PBEsol run on CdZnIn4O8 (space group R3m) (remark: without LO-TO splitting) finished: maximum zone-center phonon frequency (no LO-TO splitting) = 612 cm⁻¹
PBEsol run on PdCu4In (space group F-43m) finished: calculated electronic band gap = 0.0 eV
HSE06 run on Zn3S2Te (space group I-4m2), +1.2% biaxial strain in the (001) plane finished: strain perpendicular to the (001) plane = -1.474 %
HSE06 run on Rb4TeSe (space group P4/mmm) finished: cell parameter a = 5.867 Å, lattice parameter c = 8.341 Å, calculated density = 3.171 g/cm3, mean distance to the closest neighbouring atom = 3.563 Å
LDA run on Ta2GeB (space group P63/mmc) finished: electronic DOS in a window of about ±0.2 eV centered on the Fermi energy = 0.464 states/eV per atom
SevenNet-l3i5 (machine-learned potential) run on Ga3Al2Bi3Sb2 (space group C2) (remark: without LO-TO splitting) finished: maximum zone-center phonon frequency (no LO-TO splitting) = 228 cm⁻¹
PBEsol run on Sn4CO (space group P2/m) finished: wavenumber of the lowest-lying optical phonon at the Brillouin zone centre (negative if imaginary) = -128.2 cm⁻¹
HSE06 run on Sc4Au3In (space group R-3m), at 3 GPa finished: electronic DOS in a window of about ±0.2 eV centered on the Fermi energy = 0.485 states/eV per atom
r2SCAN run on BaZnOSe (space group P3m1) (remark: doubtful) finished: mh* (harmonic average over directions) = 0.402 mₑ
BLYP run on wurtzite AlN (space group P63mc), +1.5% shear strain between [0001] and [1-100] finished: calculated electronic band gap = 4.6 eV; vs experiment: unstrained AlN (wurtzite, P63mc): band gap 6.1 eV (0 K)
PBEsol run on Ba2BN2I (space group R-3m) finished: static εr = 9
r2SCAN run on LaNi2P2 (space group I4/mmm) finished: volume per atom = 15 Å³ per atom; vs experiment: volume 15.47 Å³/atom (diffraction)
r2SCAN run on delafossite CuInO2 (space group R-3m), +1% uniaxial strain along [0001] (remark: without LO-TO splitting) finished: maximum zone-center phonon frequency (no LO-TO splitting) = 658 cm⁻¹; vs experiment: unstrained CuInO2 (3-layer polytype, R-3m): highest zone-centre phonon 678 cm⁻¹ (powder, Raman)
PET-OMat-S (machine-learned potential) run on LaPtNiZn (space group R3m) finished: wavenumber of the lowest-lying optical phonon at the Brillouin zone centre (negative if imaginary) = 77.94 cm⁻¹
PBEsol run on Ti2Pt2GaSb (space group I-42d) finished: formation energy = -0.8 eV atom⁻¹
HISS run on TiMnTe4 (space group P-3m1), at 1.5 GPa finished: total magnetic moment per atom = 0.5 Bohr magnetons per atom